1. PdCrO2 [C2/m, monoclinic]: r2SCAN meta-GGA density of states within about 0.4 eV of the Fermi level 0.162 states/eV per atom, largest spin moment on one atom 2.784 μB; vs experiment: PdCrO2 (R-3m): ordered moment = 2.2 μB (for Cr, at 2 K, by neutron diffraction, on a single crystal)
2. SrBiNO2 [I4/mcm, tetragonal]: PW91 (remark: doubtful) density of states within about 0.4 eV of the Fermi level 0.339 states/eV per atom
3. Ti4RhAl7 [Pmmm, orthorhombic]: WC density of states within about 0.4 eV of the Fermi level 0.658 states/eV per atom
4. Ti8Al4CN3 [P-3m1, trigonal], +2% biaxial (0001) strain at constant perpendicular cell length: DFT (PBEsol) density of states within about 0.4 eV of the Fermi level 0.462 states/eV per atom, energy relative to the unstrained cell 11.71 meV/atom, mean in-plane stress, positive in tension 6.987 GPa
5. CsW3Cl9 [P-3, trigonal], -0.8% (0001) biaxial strain: r2SCAN meta-GGA (remark: doubtful: the average over energy may be far from the value at the Fermi level itself, and can even change the other way) density of states within about 0.4 eV of the Fermi level 0.360 states/eV per atom
6. MoPt2Si3 [Pmc21, orthorhombic], uniaxial strain ε = -1.5% along [001]: DFT (PBE) density of states within about 0.4 eV of the Fermi level 0.218 states/eV per atom, energy relative to the unstrained cell 3.110 meV/atom, uniaxial stress, positive in tension -4.541 GPa
7. NbO2 (niobium dioxide) [C2/m, monoclinic], uniaxial strain ε = -1.5% along [001]: DFT (PBE) (remark: doubtful: the average over energy may be far from the value at the Fermi level itself, and can even change the other way) density of states within about 0.4 eV of the Fermi level 0.314 states/eV per atom
8. Ti2AlO4 [Fd-3m], at 12 GPa: DFT (PBE) density of states within about 0.4 eV of the Fermi level 0.460 states/eV per atom
9. ZrCo6Ge3Si3 [P-6m2, hexagonal], uniaxial strain ε = +1.6% along [1-100]: DFT (PBEsol) density of states within about 0.4 eV of the Fermi level 0.697 states/eV per atom, energy relative to the unstrained cell 2.768 meV/atom, uniaxial stress, positive in tension 4.647 GPa
10. NbSi5C6 [P3m1, trigonal], +1.6% (0001) biaxial strain: DFT (PBEsol) density of states within about 0.4 eV of the Fermi level 0.192 states/eV per atom, energy relative to the unstrained cell 8.269 meV/atom, mean in-plane stress, positive in tension 7.956 GPa
11. Ru2PtAg [P3m1]: MS2 density of states within about 0.4 eV of the Fermi level 0.698 states/eV per atom
12. Ru2Co2Cu3Al7 [P4mm, tetragonal], under an applied pressure of 3 GPa: DFT (PBE) density of states within about 0.4 eV of the Fermi level 0.390 states/eV per atom, spin polarisation near the Fermi level 0.10 %
13. Ir2Ni6GeSi3 [Pm, monoclinic]: r2SCAN meta-GGA (remark: doubtful: the average over energy may be far from the value at the Fermi level itself, and can even change the other way) density of states within about 0.4 eV of the Fermi level 0.409 states/eV per atom
14. Hf2Zr3VN6 [C2, monoclinic], uniaxial strain ε = -3% along [010]: r2SCAN meta-GGA density of states within about 0.4 eV of the Fermi level 0.361 states/eV per atom, energy relative to the unstrained cell 11.33 meV/atom, uniaxial stress, positive in tension -10.89 GPa
15. WSTe [Pm, monoclinic], uniaxial strain ε = -3% along [010]: r2SCAN+D3(BJ) density of states within about 0.4 eV of the Fermi level 0.259 states/eV per atom, energy relative to the unstrained cell 9.948 meV/atom, uniaxial stress, positive in tension -4.666 GPa
16. PtBiTe [P213, cubic], +1% biaxial (001) strain at constant perpendicular cell length: DFT (PBE) density of states within about 0.4 eV of the Fermi level 0.467 states/eV per atom, energy relative to the unstrained cell 3.063 meV/atom, mean in-plane stress, positive in tension 1.876 GPa